[BLYP] copper: mean atomic volume = 12.6 Å³ per atom; vs observed: volume = 11.79 Å³/atom (293 K, diffraction)
[WC] YSc₂InN₄ (Pmm2), +1% isotropic strain within the (001) plane: effective mass of electrons = 0.26 m_0
[DFT (PBEsol)] ThSn₃ (Pm3̄m), at the lattice parameters of ThRh₃: aggregate compressional wave velocity V_P = 6.630 km s⁻¹, shear sound speed (polycrystalline) = 3.415 km s⁻¹, Debye temperature (elastic) = 444.1 K
[HSEsol] ordered InP₀.₅As₀.₅ (P3m1), +2% isotropic strain within the (0001) plane: calculated bandgap = 0.46 eV